Calculated properties

Calculations on neutral Cs_i in CsCl-type CsI in Pm-3m, no. 221 (32-atom supercell) with HSE06 yield a calculated widest gap near the Fermi level of 4.275 eV, a calculated gap between filled and empty levels of 0.000 eV and a largest spin moment on one atom of 0.017 μB. In the lab, undoped CsI (Pm-3m) shows a band gap of 6.2 eV.
Calculations on the (110) facet of B1 LiH (11.4 Å thick film) with HSE06 yield a calculated smallest direct gap of 4.116 eV.
Calculations on neutral V_Sb (site 3 of 4) in ordered Sb2Te1.5Se1.5 in P1, no. 1 (30-atom cell, chemical potentials of the pure elements) with LDA (remark: doubtful) yield a formation energy of 1.57 eV.
Calculations on Ru_Co in Co3PdSi4 in R3, no. 146 (1 in every 12 substituted) with PBE (remark: doubtful: it includes the strain energy of another functional's geometry) yield a substitution energy of -0.43 eV.
Calculations on SiS2 in P21/c, no. 14 with PBE+D3(BJ) yield a lattice constant a of 6.162 Å, a lattice constant b of 7.711 Å, a lattice constant c of 5.825 Å, a density of 2.281 g/cm³, a mean distance to the nearest neighbour of 2.138 Å and a β of the conventional cell of 104.0 °. In the lab, SiS2 (Ibam) shows a density of 2020 kg/m³ (298 K).
With PBEsol, we obtain for the (11-20) facet of TaVC in P3m1, no. 156 (7.6 Å thick film) a work function of 3.64 eV.
Calculations on SiGeO4 in P63 with WC (remark: doubtful: it includes the strain energy of another functional's geometry) yield a formation energy of -2.15 eV/atom.
With optB88-vdW, we obtain for a neutral O vacancy (next to 1 Mo) in WMoO6 in P4mm (32-atom cell, from the pure elements) (remark: doubtful: it includes the strain energy of another functional's geometry) a formation energy of 3.04 eV.
Calculations on Ga_Ge (next to 4 Ge) in ordered Sn0.2Ge0.4Si0.4 in R3m, no. 160 (doped with 25% gallium) with r2SCAN yield a density of states within about 0.4 eV of the Fermi level of 0.189 states/eV per atom.
With r²SCAN+D3(BJ)-ATM, we obtain for CdBe4S3Se2 in R3m a calculated widest gap near the Fermi level of 2.574 eV and a calculated gap between filled and empty levels of 2.574 eV.
Calculations on ordered Sn0.25Ge0.75O2 in P2, no. 3 with rev-vdW-DF2 yield an energy of mixing from SnO2 and GeO2 in the Pbcn structure of 24.27 meV/atom.
With PBEsol, we obtain for a neutral S vacancy in a sheet of NbS2 (36-atom cell) (remark: doubtful: the average over energy may be far from the value at the Fermi level itself, and can even change the other way) a density of states within about 0.4 eV of the Fermi level of 0.542 states/eV per atom.
Calculations on Cu3AgBr4 in P-43m, no. 215 with GFN1-xTB (tight binding) yield a hole mass (harmonic mean over directions) of 2.315 m_e, a shear modulus (Hill average) of 9.04 GPa, a Young's modulus (Hill average) of 25.51 GPa, a highest zone-centre vibration of the computed cell of 179.9 cm⁻¹, an energy of mixing from AgBr and CuBr in the F-43m structure of -8.313 meV/atom and a Poisson's ratio (Hill average) of 0.411.
With HSE06, we obtain for a two-dimensional structure of orthorhombic SiP (layer count 1) an electron affinity of 3.64 eV.
With PBEsol+D3, we obtain for CaCdF4 in Pmmn, no. 59 an electron effective mass of 0.54 m_e.
With LDA, we obtain for a slab model of the (11-20) surface of MoC (roughly 7 angstroms thick) a work function of 4.56 eV.
Calculations on neutral Al_Ta in cubic double perovskite Sr2AlTaO6 (40-atom supercell) with LAK yield a net spin moment of the cell of 1.983 μB and a largest spin moment on one atom of 0.209 μB.
Calculations on the (110) facet of TiNbRu2 in P4/mmm, no. 123 (4.3 Å thick film) with revPBE (remark: doubtful: it includes the strain energy of another functional's geometry) yield a surface energy of 1.97 J/m2.
Calculations on Mg2CdZnO4 in C2/m with PBEsol yield a shear modulus (Hill average) of 74.40 GPa, a Young's modulus (Hill average) of 193.0 GPa and a Poisson's ratio (Hill average) of 0.297.
Calculations on the (100) facet of ordered Sc0.75Al0.25N in I4/mmm, no. 139 (8.8 Å thick film) with PBEsol yield a calculated smallest direct gap of 0.396 eV.
Calculations on Ge2Bi3SbTe8 in Pm with r²SCAN+rVV10 (remark: doubtful: it includes the strain energy of another functional's geometry) yield a formation energy of -0.17 eV/atom.
Calculations on the (110) facet of OsRhAl2 in Fm-3m, no. 225 (4.2 Å thick film) with PBEsol yield a density of states within about 0.2 eV of the Fermi level of 1.173 states/eV per atom.
Calculations on Bi_Ta (site 2 of 2) in Ta3WN4 in P-6m2, no. 187 (1 in every 12 substituted) with LAK yield a density of states within about 0.4 eV of the Fermi level of 0.225 states/eV per atom.
Calculations on ZrSiSe in P4/nmm with HSE06 yield a calculated band gap of 0.00 eV.
With PBE, we obtain for Nb_W in spinel Na2WO4 (1 in every 4 substituted) (remark: doubtful) a substitution energy of 1.30 eV.
Calculations on the (010) facet of NbWSi4 in Cmmm, no. 65 (12.1 Å thick film) with PBE yield a density of states within about 0.2 eV of the Fermi level of 0.444 states/eV per atom.
Calculations on the (11-20) facet of HfTaO4 in R-3m, no. 166 (7.1 Å thick film) with PW91 yield a density of states within about 0.2 eV of the Fermi level of 0.407 states/eV per atom.
With WC, we obtain for the (10-10) facet of MnNiTe2 in P-3m1, no. 164 (3.5 Å thick film) a work function of 4.50 eV.
Calculations on baddeleyite (ZrO2) with LDA (remark: doubtful: it includes the strain energy of another functional's geometry) yield a formation energy of -3.83 eV/atom. Measurements on it find a formation enthalpy of -258.2 kcal/mol (baddeleyite).
With PBE, we obtain for a two-dimensional structure of Mg2Sb2Se5S (remark: doubtful) an ionization potential of 5.95 eV.
Calculations on HfZrCN in P4/mmm, no. 123 with PET-OMAD-S (machine-learned potential) yield a volume of 12.0 Å³/atom.
Calculations on ordered AlP0.4As0.6 in Imm2, no. 44 with HSE06@PBE yield a calculated band gap of 2.08 eV.